Within HSEsol, Mg5CdPt4Au2 (space group I4/mmm) (at 15 GPa) is found to have a cell volume per atom of 15 Å³ per atom. Bi5Ti2S12 (space group C2/m) was studied in HSE06, where its cell volume per atom equals 24 Å³ per atom. Within HSE06, PdTaGe2 (space group P4/nmm) is found to have a cell volume per atom of 16 Å³ per atom. Within PBEsol, InAlAsBi (space group Pmmn) is found to have a cell volume per atom of 24 Å³ per atom. Within HSE12s, Sc5TiW2Zn4 (space group I4mm) is found to have a cell volume per atom of 19 Å³ per atom. Al4PtRu3 (space group Pmmm) was studied in OFR2, where its cell volume per atom equals 13 Å³ per atom. NaCsSe (space group P-6m2) was studied in PET-OMAD-S (machine-learned potential), where its cell volume per atom equals 35 Å³ per atom. When NaCsSe (P4/nmm) is measured, the volume is 33.56 Å³/atom (diffraction). TiBr2 (space group R3m) was studied in r²SCAN+D3(BJ), where its cell volume per atom equals 23 Å³ per atom.